Computed values

Ga3V3N8 in Pm by DFT-r2SCAN -> harmonic mean of the directional hole effective masses 1.496 m_0
ZrTiGe2Si2 in P2 by DFT-r2SCAN -> calculated electronic band gap 0.00 eV
BiSbSeTe2 in R3m by PBE+D3 (remark: doubtful: the gap is so narrow that the bands may be crossed or inverted) -> calculated minimum vertical band gap 0.120 eV
Sn3SSe3Te2, atomically thin sheet by DFT (LDA) (remark: doubtful) -> vacuum work function 5.80 eV
MnNiAgCd in P4mm, lattice fixed to that of MnNiAgGa by DFT-PBE -> DOS within ~0.2 eV of EF 0.721 states/eV per atom, average electron speed at the Fermi level 3.549 10⁵ m/s, degree of spin polarisation around EF -53.57 %, largest on-site spin moment 3.373 Bohr magnetons
Ti8Al4CN3 in P2/m, +2% biaxial strain in the (001) plane by DFT-PBE -> length of lattice vector a 5.326 Å, lattice parameter b 3.076 Å, c 13.49 Å, mass per unit volume 4.093 g/cc, mean NN distance 2.291 Å, shortest N–neighbor distance in the first coordination shell 2.104 Å
TlAlPAs in Pmm2 by DFT-r2SCAN -> mean atomic volume 25.0 Å³ per atom
ThRu2Sn2 in I4/mmm by DFT-PBEsol -> calculated electronic band gap 0.00 eV
HfGeSi2O8 in I-4m2, (001)-plane biaxial strain: -1% by DFT-PBEsol -> calculated minimum vertical band gap 1.646 eV
Hf2SiO in R-3m by MACE-MPA-0 (machine-learned potential) (remark: doubtful: it relaxed to a cell whose proportions differ from the given one's by over 8%; without LO-TO splitting) -> top zone-centre optical mode 282 cm-1
Li2VNbO6 in P4/m by SevenNet-l3i5 (machine-learned potential) -> elastic stiffness constant C44 63.11 GPa
Mo2SeTe3 in P3m1, +2% uniaxial deformation along [11-20], cell otherwise fixed by PBE+D3(BJ) (remark: without LO-TO splitting) -> top zone-centre optical mode 311 cm-1
TaO2H in P4/mmm by GW (G₀W₀@PBE) -> calculated electronic band gap 2.46 eV
Ti3MoCN in Imm2, +3% uniaxial deformation along [010], cell otherwise fixed by DFT-PBE -> DOS within ~0.2 eV of EF 0.478 states/eV per atom, strain energy 12.14 meV/atom, axial stress under uniaxial loading (tensile positive) 9.614 GPa
In3GaP3As in R3m, (0001)-plane biaxial strain: +1% by DFT-PBE -> mean atomic volume 26.4 Å³ per atom
W2MoO9 in Cmmm, (001)-plane biaxial strain: +2% by DFT-PBEsol -> mean atomic volume 15.6 Å³ per atom
LaHO2 in P21/m, (001)-plane biaxial strain: -1.5% by DFT-r2SCAN -> length of lattice vector a 4.376 Å, lattice parameter b 3.876 Å, c 6.469 Å, mass per unit volume 5.432 g/cc, mean NN distance 1.675 Å, shortest H–neighbor distance in the first coordination shell 0.967 Å [experimental value: unstrained LaHO2 (monoclinic, P21/m): density 5360 kg/m³]
Ga3Al3N5Sb in P3m1 by PET-OMat-S (machine-learned potential) -> E_f -0.67 eV per atom
InBC in P-6m2 by DFT-PBE -> average electron speed at the Fermi level 6.983 10⁵ m/s
B2 NiAl in Pm-3m, at 5 GPa by DFT-r2SCAN -> mean atomic volume 11.4 Å³ per atom [experimental value: NiAl (Pm-3m) at ambient pressure: volume 11.96 Å³/atom (diffraction)]
yttrium orthoaluminate (YAlO3) in R-3c, applied [0001]–[1-100] shear of +1.12% by DFT-PBEsol -> calculated electronic band gap 4.94 eV
strontium aluminum niobate (Sr2AlNbO6) in P4/mmm by DFT-PBEsol (remark: doubtful) -> harmonic mean of the directional hole effective masses 1.494 m_0
tetragonal BaTiO3 in P4mm, +0.75% biaxial strain in the (100) plane by HSEsol -> calculated electronic band gap 3.25 eV [experimental value: BaTiO3 (P4mm): band gap 3.3 eV (n-type)]
Ta3Mo in P4/mmm, (001)-plane biaxial strain: -2.25% by DFT-PBE -> DOS within ~0.2 eV of EF 1.053 states/eV per atom